DFT results

formula, space group, case, functional, V/N [Å³/atom], expt.
RuWTi2, "Fm-3m, No. 225", -, r2SCAN meta-GGA, 15.1, -
ZnSe, Fm-3m, +1% biaxial strain in the (001) plane, mBEEF, 19.3, unstrained ZnSe (F-43m): volume 22.55 Å³/atom (diffraction)
WPdP2, "P63/mmc, No. 194", -, HSE06 hybrid DFT, 14.9, -
AlGaN2, "P3m1, No. 156", -, DFT-LDA, 10.9, -
CaBa2B2O6, "R-3m, No. 166", -, r2SCAN meta-GGA, 13.8, CaBa2B2O6 (C2/m): volume 13.76 Å³/atom (diffraction)
TaPt6Al, P4/mmm, -, r2SCAN+SOC, 15.2, -
wurtzite GaSb, -, -, DFT (PBEsol), 28.5, -
Sn4S6TeSe, P3m1, -, r2SCAN+D3(BJ), 24.8, -
Al3GaN4, "R-3m, No. 166", -1.5% uniaxial strain along [1-100], DFT (PBEsol), 8.5, -
InCuSr2O3S, "P4/nmm, No. 129", +1.6% biaxial strain in the (001) plane, HSE06 hybrid DFT, 16.5, -
TiMoSiGe3, "C2, No. 5", -0.75% biaxial strain in the (010) plane, r2SCAN+SOC, 14.9, -
ZrAuCl6, P-1, -, vdW-DF3-opt2, 24.8, -
MgSrSi4, "P6/mmm, No. 191", -, DFT (PBEsol), 19.0, -
IrAsTe, "Pmn21, No. 31", -, HISS, 20.1, -
Al5As3P2, "R3m, No. 160", -, PBE0, 21.9, -
Hg2SiGePAs3, "P1, No. 1", -, HSE06 hybrid DFT, 23.8, -